Computed values

Ag3SBr (space group R3, No. 146) / vdW-DF-cx / volume 21.9 Å³/atom
magnesium cadmium zinc sulfide (Mg2CdZnS4) (space group I-42m, No. 121), (001) biaxial strain, ε = -2.4% / DFT-PBE / calculated band gap 2.30 eV
intermetallic AuCuSn2 (space group P-6m2, No. 187) / DFT-PBEsol / volume 20.3 Å³/atom
lutetium titanium oxide (Lu4Ti3O12) (space group R-3, No. 148), at a pressure of 16 GPa / DFT-r2SCAN / change in volume -7.955 %
InGa2B2P5 (space group I-4m2, No. 119), (001) biaxial strain, ε = +0.5% / DFT-PBEsol / strain normal to the (001) plane -0.317 %
Ga2Al2P3As (space group Pm, No. 6), (100) biaxial strain, ε = +1.2% / PBE+D3(BJ) (remark: doubtful) / electron effective mass 0.39 m_e
cadmium zinc oxide (CdZn3O4) (space group P1, No. 1) / HSE06@PBE / calculated band gap 1.96 eV [experimental value: CdZn3O4 (alloy, P63mc): band gap = 2.46 eV (film, near-band-edge luminescence)]
rhombohedral BiAlO3 (space group R3c, No. 161), (0001) biaxial strain, ε = -1.5% / DFT-PBEsol / electron effective mass 0.38 m_e
tin sulfide (SnS2), sheet, strained +3% along both in-plane axes / DFT-PBE / calculated smallest direct gap 1.770 eV
NbTaCSi (space group R3m, No. 160) / DFT-r2SCAN / volume 14.1 Å³/atom
KMgScN2 (space group P-4m2), +0.8% uniaxial strain along [001] / AM05 / energy relative to the unstrained cell 0.265 meV/atom / uniaxial stress, positive in tension 0.557 GPa
manganese oxide (MnO2) (space group Pnnm, No. 58), uniaxially strained by +1% along [001] / DFT-PBEsol / calculated band gap 0.00 eV [experimental value: unstrained MnO2 (β, P42/mnm): band gap = 0.26 eV]
Ca2FeO3Cl, sheet, strained -1% along both in-plane axes / DFT-PBE / density of states within about 0.2 eV of the Fermi level 0.395 states/eV per atom / spin polarisation near the Fermi level -73.29 % / largest spin moment on one atom 3.405 μB / mean in-plane stress, positive in tension -2.866 N/m
rubidium lead iodide (RbPb2I5) (space group I4/mcm, No. 140), at a pressure of 6 GPa / PBEsol+D3 (remark: doubtful) / electron effective mass 0.31 m_e
Bi3SbSeTe5 (space group Cm, No. 8) / HSE06@PBE / calculated smallest direct gap 0.832 eV
zirconium titanium vanadium silicide (ZrTiV2Si4) (space group Pmm2, No. 25) / PET-OMat-S (machine-learned potential) / volume 15.0 Å³/atom
BN (space group F-43m, No. 216) / r²SCAN+D3(BJ) / volume 5.8 Å³/atom [experimental value: volume = 5.91 Å³/atom (diffraction)]
columbite TiO2, uniaxially strained by -1.5% along [001] / DFT-PBEsol / longest distance from Ti to its first shell of neighbours 2.096 Å / mean transverse strain 0.506 %
HgSnSeTe (space group Ima2) / SevenNet-0 (machine-learned potential) / lowest optical phonon at the zone centre (negative if imaginary) 15.39 cm⁻¹
NaMoSO (space group R3m), -1% biaxial strain in the (0001) plane / PW91 / density of states within about 0.2 eV of the Fermi level 0.405 states/eV per atom / mean Fermi velocity 4.468 10⁵ m/s
intermetallic Fe3Co2Pd5 (space group C2/m, No. 12) / EAM (force field) / bulk modulus 184 GPa
InGa2P3 (space group P3m1), on the lattice of InGa2As3 / DFT (LDA) / bulk modulus 46 GPa
Te3MoO12 (space group Cmmm) / DFT (LDA) (remark: doubtful) / density of states within about 0.4 eV of the Fermi level 0.088 states/eV per atom
YCoGe2O7 (space group Cmme, No. 67) / PBE+U / volume 11.4 Å³/atom
barium zirconium niobium oxide (Ba3ZrNb2O9) (space group P4/mmm, No. 123) / SevenNet-l3i5 (machine-learned potential) / shear modulus (Hill average) 76.67 GPa / Young's modulus (Hill average) 197.2 GPa / Poisson's ratio (Hill average) 0.286 / longitudinal speed of sound in a polycrystal 6.390 km/s / transverse speed of sound in a polycrystal 3.497 km/s / elastic Debye temperature 473.8 K
hafnium chromium nitride (Hf2Cr3N5) (space group I4/mmm, No. 139) / PET-OMat-S (machine-learned potential) (remark: not the ground state) / elastic constant C44 77.77 GPa / Poisson's ratio (Hill average) 0.257 / longitudinal speed of sound in a polycrystal 6.147 km/s / transverse speed of sound in a polycrystal 3.517 km/s / elastic Debye temperature 535.0 K
Si8C5Ge3 (space group Cm, No. 8), uniaxially strained by -2.4% along [001] / PET-OMat-S (machine-learned potential) / energy relative to the unstrained cell 5.428 meV/atom / uniaxial stress, positive in tension -5.221 GPa
AlB5N6 (space group P3m1), -2% uniaxial strain along [1-100] / DFT-PBE / lattice constant a 2.617 Å / lattice constant c 13.23 Å / density 3.454 g/cm³ / mean distance to the nearest neighbour 1.580 Å / shortest distance from Al to its first shell of neighbours 1.735 Å / longest distance from Al to its first shell of neighbours 1.910 Å
tin lead silicide (Sn3Pb3Si2) (space group P3m1, No. 156), uniaxially strained by +1% along [1-100] / DFT-PBE / volume 34.9 Å³/atom
intermetallic Gd6Pt13Al4 (space group Im-3m, No. 229) / PBE+U / largest spin moment on one atom 6.910 μB
hafnium oxide (HfO2) (space group Pa-3, No. 205) / PET-OMat-S (machine-learned potential) / lowest optical phonon at the zone centre (negative if imaginary) -110.8 cm⁻¹
cubic TiC / DFT-PBEsol (remark: without LO-TO splitting) / highest zone-center phonon 542 cm-1